Within a calculation of effective masses (r2SCAN on HSE06's structure, without spin-orbit coupling), orthorhombic Ag2BeSiO4 (space group Pca2_1, no. 29) is found to have a density-of-states mass of the electrons of 0.46 mₑ, a density-of-states mass of the holes of 2.77 mₑ, a mean hole mass of 3.08 mₑ, an electrons' least distance to the next band, among the states near their edge of 0.67 eV, an electron mass in the lightest direction of 0.44 mₑ and an electron mass in the heaviest direction of 0.49 mₑ.
PbSb2O6-type calcium metaantimonate (pH: 7) was studied in a Pourbaix diagram (r2SCAN, with tabulated energies of ions and oxides), where its driving force to decompose in water at pH 7 and 1.23 V equals 0.00 eV per atom, its share of its atoms other than O and H that dissolve or leave as gas at pH 7 and 1.23 V equals 0.00 % and its volume of the solids with oxygen that it turns into at pH 7 and 1.23 V, over its own equals 0.0.
The (001) facet of WScSi (space group Pnma) was studied in r2SCAN, where its surface energy equals 2.40 J/m².
The (110) facet of yttrium ruthenate pyrochlore was studied in RPBE, where its adsorption energy of OOH by RPBE equals 3.29 eV.
The (110) facet of ZnCu$_{2}$Hf (space group Fm$\bar{3}$m) was studied in r2SCAN, where its surface energy equals 1.83 J/m².
Within the study of a defect (r2SCAN+rVV10, against HSE06's band edges, with one trapped carrier's self-interaction removed), a hydrogen interstitial in AgNaCl$_{4}$ (space group P2$_{1}$/c) is found to have a defect's formation energy in mid-gap, under the growth that favours it of 0.33 eV.
Ag$_{3}$MgSc$_{4}$ (space group Pmmm) was studied in r2SCAN, where its bulk modulus equals 77 GPa.
cubic Laves phase Cu$_{2}$Mg was studied in r2SCAN, where its formation energy equals -0.13 eV per atom. Experimentally, Cu2Mg (Fd-3m) has a formation enthalpy of -38.09 kJ/mol (calorimetry).
A hydrogen interstitial in Ga$_{5}$CoU (space group P4/mmm) was studied in r2SCAN, where its binding energy of one added H atom equals -0.36 eV, its volume that one added H atom takes up equals 2.8 Å³ and its change of the cell's net moment with one H atom added equals 0.00 μB.
Within r2SCAN, Y4ZrN5 (space group Immm) (remark: metallic, and in good metals electrons carry most of the heat) is found to have a Debye mean of the sound speeds of 5.27 km/s, a highest sound speed in any direction of 7.86 km/s, a lowest sound speed in any direction of 4.71 km/s, an acoustic impedance of a polycrystal of 47.8 MRayl and a least lattice thermal conductivity at 300 K by Cahill's model of 1.29 W/(m K).
The (111) facet of CdCa$_{2}$S$_{3}$ (space group Fdd2) was studied in r2SCAN (remark: perhaps lowered by a distortion), where its surface energy equals 0.65 J/m².
Within HSE06+D3, GaBi$_{3}$S$_{6}$ (space group R3m) is found to have a volume of 22.9 Å³ per atom.